DFT results

1. V2Mo2O11 in R-3m, -1.5% uniaxial strain along [0001]: PBE+D3(BJ) (remark: doubtful) direction-averaged hole mass m_h (harmonic mean) 2.120 m₀
2. ordered Al0.5Ga1.5O3 in Cm, #8: rSCAN (remark: doubtful: it includes the strain energy of another functional's geometry) ΔE_f -2.44 eV/atom
3. Au3Ag2Sn in C2/m, #12, +1.2% biaxial strain in the (001) plane: GGA-PBEsol computed VBM–CBM gap 0.00 eV
4. ZrTa4C5 in R-3m, #166, -3% biaxial strain in the (0001) plane, other dimensions held: GGA-PBE mean nearest-neighbour distance 2.204 Å, shortest Zr nearest-neighbour distance 2.276 Å, first-shell Zr bond distance (max.) 2.276 Å
5. cubic calcium zirconium oxide, on the lattice of SrZrO3: r²SCAN computed VBM–CBM gap 3.82 eV
6. CaSe2 in I4/mmm, #139: LDA (remark: doubtful: it includes the strain energy of another functional's geometry) ΔE_f -1.16 eV/atom
7. AuIn3 in P4/mmm, #123: MACE-MPA-0 (machine-learned potential) (remark: doubtful: it relaxed to a cell whose proportions differ from the given one's by over 8%) lowest optical phonon frequency at Γ (imaginary shown as negative) 18.79 cm^-1
8. HfTi2O6 in C2, #5: rev-vdW-DF2 (remark: doubtful: it includes the strain energy of another functional's geometry) ΔE_f -3.21 eV/atom
9. Cs6ZnSnSe6 in Cm, #8: GGA-PBE (remark: doubtful: it includes the strain energy of another functional's geometry) ΔE_f -1.03 eV/atom
10. GeBi3SbTe7 in P3m1, #156, +1.2% uniaxial strain along [11-20]: rev-vdW-DF2 atomic volume 33.0 A^3/atom
11. zirconium dioxide in I4/m, #87: PET-OMat-S (machine-learned potential) atomic volume 14.9 A^3/atom; vs measured: ZrO2 (P21/c): volume 11.70 Å³/atom (diffraction)
12. MgZnO2 in R3m: rigid-ion Morse (force field) polycrystalline shear modulus in the Voigt-Reuss-Hill approximation 33.74 GPa, Hill-averaged Young's modulus 93.45 GPa, c11 203.1 GPa, c12 110.2 GPa, c13 93.14 GPa, c33 219.8 GPa
13. TiSi2TaC4 in P3m1, #156, +3% uniaxial strain along [0001]: GGA-PBE unit-cell parameter a 3.209 Å, lattice parameter c 11.13 Å, ρ_calc 5.570 g/cm³, mean nearest-neighbour distance 1.972 Å, shortest Ti nearest-neighbour distance 2.025 Å, first-shell Ti bond distance (max.) 2.156 Å
14. ordered PtS0.5Se1.5, free-standing 2D crystal: r²SCAN (remark: doubtful: it includes the strain energy of another functional's geometry) ΔE_f -0.43 eV/atom
15. SnPbZrTiO6 in Pmm2, #25: LDA computed VBM–CBM gap 1.47 eV
16. SiO2 in C2/c, -2.25% biaxial strain in the (001) plane, other dimensions held: GGA-PBE computed lowest direct bandgap 5.661 eV; vs measured: unstrained SiO2 (P42/mnm): optical gap 8.75 eV (single crystal, 290 K, optical absorption threshold)
17. manganese(II) pyrophosphate in P2_1/c, #14, +0.8% biaxial strain in the (001) plane: LDA (remark: not the ground state) magnetic moment per atom 0.91 μB per atom
18. Pt3Fe in Pm-3m, #221, on the lattice of Pt3Sn: GGA-PBE compression modulus 117 GPa
19. SrTaO3 in Pm-3m, #221, on the lattice of BaTaO3: GGA-PBEsol compression modulus 163 GPa
20. chalcopyrite-type zinc tin phosphide, +2.4% biaxial strain in the (100) plane: LDA computed lowest direct bandgap 0.570 eV; vs measured: unstrained ZnSnP2 (chalcopyrite, I-42d): band gap 1.45 eV
21. NbMn2Al in Fm-3m, #225, spins alternating (110) planes: GGA-PBE magnetic moment per atom 0.00 μB per atom
22. ScTaSe2Te2 in P3m1, +2% uniaxial strain along [11-20]: PBE+D3(BJ) (remark: doubtful: the k-mesh, or the interpolation on it, may be too coarse) electronic DOS in a window of about ±0.2 eV centered on the Fermi energy 0.629 states/eV per atom
23. RuCo3NiSi10 in Cm: PET-OMat-S (machine-learned potential) ΔE_f -0.40 eV/atom
24. SnPtS2Te2 in P2/m: GGA-PBEsol first-shell S bond distance (max.) 2.655 Å